Computed values

## AlSc4Zr intermetallic (P4/mmm, #123)
MACE-MPA-0 (machine-learned potential) results
formation energy: -0.14 eV per atom

## β-ZnMoO4, -4.5% biaxial strain in the (100) plane, other dimensions held
PET-OMat-S (machine-learned potential) results
remark: without LO-TO splitting
highest zone-center phonon frequency: 850 cm⁻¹
experiment: unstrained ZnMoO4 (P2/c): highest zone-centre phonon 878 cm⁻¹ (powder, FT-Raman)

## TaNb2VN4 (Pmm2)
PET-OMAD-S (machine-learned potential) results
formation energy: -1.33 eV per atom

## potassium thallium sulfide KTlS3 (Cmc21, #36)
PET-OMat-S (machine-learned potential) results
formation energy: -0.52 eV per atom

## Heusler MnNi2Al
HISS results
remark: doubtful
volume: 12.5 Å³ per atom

## ordered HfZn0.5Cd0.5 (P4/mmm, #123)
HSE06 results
remark: doubtful: it includes the strain energy of another functional's geometry
formation energy: -0.05 eV per atom

## FeSi-type RuSi
HSE06 results
lattice constant a: 4.684 Å
density: 8.350 g/cm³
mean distance to the nearest neighbour: 2.362 Å
shortest distance from Si to its first shell of neighbours: 2.362 Å
longest distance from Si to its first shell of neighbours: 2.911 Å
experiment: a = 4.7 Å (cubic, T^4), density 8.3 g/cm³ (cubic, T^4)

## CaMg3Se4 (Cm), -2.4% uniaxial strain along [010]
vdW-DF-cx results
volume: 28.6 Å³ per atom

## YZrCu2 intermetallic (Amm2, #38)
r²SCAN results
volume: 19.3 Å³ per atom

## Au2ZnGeS4 (I-4, #82)
HSE06 results
formation energy: -0.31 eV per atom

## ScZr2Ge6 (P6/mmm)
PET-OMat-S (machine-learned potential) results
volume: 19.6 Å³ per atom

## MoBr6 (P-31m)
PET-MAD-S 1.6+D3(BJ) (machine-learned potential) results
remark: without LO-TO splitting
highest zone-center phonon frequency: 244 cm⁻¹